DFT results

crystal  space group  case  method  remark  result  observed
chalcopyrite CdGeP2  I-42d  +1.5% uniaxial strain parallel to [100]  PET-MAD-S 1.6+D3(BJ) (machine-learned potential)  -  energy relative to the unstrained structure 0.977 meV per atom; applied uniaxial stress (σ > 0 for tension) 0.985 GPa  -
Zn3Au  R-3m  -  PBEsol  doubtful: it includes the strain energy of another functional's geometry  ΔEf -0.03 eV atom⁻¹  Zn3Au (Pm-3n): formation enthalpy -93.8 kJ/mol, or -0.243 eV/atom (298 K)
In5P3Bi2  I-4m2  -  PBEsol  -  ΔEf -0.03 eV atom⁻¹  -
ScAlB2N4  Pm  -2% uniaxial strain along [001]  PBEsol  -  lattice parameter along the a axis 4.466 angstrom; unit-cell parameter b 2.886 angstrom; cell parameter along the c axis 5.247 angstrom; volumetric mass density 3.677 g/cm³; nearest-neighbor distance averaged over all atoms 1.640 angstrom; minimum first-shell distance around B 1.502 angstrom  -
rhombohedral AlBiO3  R3c  (0001) in-plane biaxial strain of -2.25%  r2SCAN+D4  -  mh* (harmonic average over directions) 1.680 mₑ; energy relative to the unstrained structure 16.43 meV per atom; mean biaxial stress (tension positive) -10.71 GPa  -
ordered Cd0.5Zn0.5Te  P-4m2  -  Stillinger-Weber (force field)  -  elastic constant C44 21.34 GPa; polycrystalline Poisson's ratio ν (Hill average) 0.316; polycrystalline longitudinal sound velocity 3.579 km s⁻¹; transverse acoustic velocity vT in polycrystalline form 1.855 km s⁻¹; ΘD (elastic) 196.6 K  -
V5BO9  Cmc21  -  PBE+U  -  calculated gap between occupied and unoccupied bands at the sampled k-points (may overestimate the band gap, reported as 0 below 0.1 eV) 1.55 eV  -
PbAu2PSb  Amm2  -  WC  doubtful: it includes the strain energy of another functional's geometry  ΔEf 0.22 eV atom⁻¹  -
ScYN2  C2/m  -  PET-OMat-S (machine-learned potential)  -  bulk elastic modulus 168 GPa  -
ordered Cd0.5Hg0.5S  P3m1  (10-10) in-plane biaxial strain of +0.8%  LDA  -  energy relative to the unstrained structure 0.753 meV per atom; mean biaxial stress (tension positive) 0.612 GPa  -
Sn3CuAu2  P63/mcm  (0001) in-plane biaxial strain of +2%  PET-MAD-S 1.6 (machine-learned potential)  -  energy relative to the unstrained structure 6.377 meV per atom; mean biaxial stress (tension positive) 2.228 GPa  -
B2 RuSc  Pm-3m  P = 16 GPa  PBEsol  -  calculated band-gap energy 0.00 eV  -
NaBiF2Cl2  P4mm  -  PBE  -  calculated minimum direct band gap 2.746 eV  -
Pb2ZnSeTe2  P-3m1  -  PET-OMat-S (machine-learned potential)  -  atomic volume 29.6 A^3/atom  -
Cu4In3AlO8  P2/m  -1% uniaxial strain along [001]  r²SCAN  doubtful  mh* (harmonic average over directions) 3.158 mₑ  -
ZrTiO4  Pmn21  +2% biaxial strain in the (001) plane, other dimensions held  PBEsol  -  energy relative to the unstrained structure 11.38 meV per atom; mean biaxial stress (tension positive) 4.962 GPa  -
zincblende GaAs  F-43m  -3% uniaxial strain parallel to [111]  PBE+D3(BJ)  -  calculated band-gap energy 0.34 eV  unstrained GaAs (zincblende, F-43m): band gap 1.42 eV (300 K, spectroscopic ellipsometry)
CoPd  Pm-3m  -  PBEsol  -  atomic volume 12.9 A^3/atom  -
Pt3TiSi4  Pm  (001) in-plane biaxial strain of -1.5%  r²SCAN  -  lattice parameter along the a axis 5.461 angstrom; unit-cell parameter b 3.513 angstrom; cell parameter along the c axis 6.291 angstrom; volumetric mass density 10.26 g/cm³; nearest-neighbor distance averaged over all atoms 2.441 angstrom; minimum first-shell distance around Si 2.396 angstrom  -
TiO2  -  2D slab  PBE  -  electron affinity (EA) 5.43 eV  -
MnCr5O12  C2  -  PBE+U  -  max. atomic spin moment ms 4.070 μB  -
AgCuIn2Na12O8  Amm2  -  PBE  -  D(E) averaged from about 0.4 eV below to about 0.4 eV above EF 0.146 states/eV per atom  -
BiSbO4  P-4m2  -  PBEsol  -  D(E) averaged from about 0.2 eV below to about 0.2 eV above EF 0.267 states/eV per atom  -
La2NiO4  Fmmm  +2.25% shear strain between [001] and [110]  r²SCAN  -  net magnetic moment μ 0.00 μB/atom  -
L21 SnFeRu2  -  -  r²SCAN  -  elastic constant C12 170.4 GPa; elastic constant C44 121.9 GPa; max. atomic spin moment ms 3.308 μB; polycrystalline Poisson's ratio ν (Hill average) 0.302; polycrystalline longitudinal sound velocity 5.786 km s⁻¹; transverse acoustic velocity vT in polycrystalline form 3.079 km s⁻¹  ordered moment 3.16 μB (for Fe, 15 K, neutron powder diffraction)
MoMnCN  P-6m2  +3.38% [0001]/[1-100] shear strain  PBEsol  -  net magnetic moment μ 0.43 μB/atom  -
SmB5P  P4mm  -  SevenNet-0 (machine-learned potential)  -  lowest zone-centre optic mode frequency (negative when imaginary) 78.98 1/cm  -
ordered W0.5Mo0.5O3  Amm2  +2.25% [010]/[001] shear strain  vdW-DF-C09  -  calculated minimum direct band gap 1.049 eV  -
Cs4Sb3Br3  Cm  -  SCAN  doubtful: it includes the strain energy of another functional's geometry  ΔEf -1.13 eV atom⁻¹  -
CrNb2Hf2C5  R3m  -  SevenNet-l3i5 (machine-learned potential)  -  elastic constant C44 173.4 GPa; polycrystalline Poisson's ratio ν (Hill average) 0.254; polycrystalline longitudinal sound velocity 6.893 km s⁻¹; transverse acoustic velocity vT in polycrystalline form 3.959 km s⁻¹; ΘD (elastic) 583.1 K  -
ZnCu  Pm-3m  in the unit cell of AuZn  PBE  -  nearest-neighbor distance averaged over all atoms 2.761 angstrom; average Cu-site bond length (8 nearest neighbors) 2.761 angstrom  -
AgCsO  I4/mmm  I-4m2 starting geometry  LAK  doubtful: it includes the strain energy of another functional's geometry  ΔE (vs. I4/mmm phase) 0.01 meV per atom  -